C3H8O6P2Zn (P21/c): theory against experiment

### Volume
| source | value | notes |
|---|---|---|
| lab | 9.81 Å³/atom | 100 K, diffraction |
| r2SCAN+rVV10 | 9.49 Å³/atom | calculated |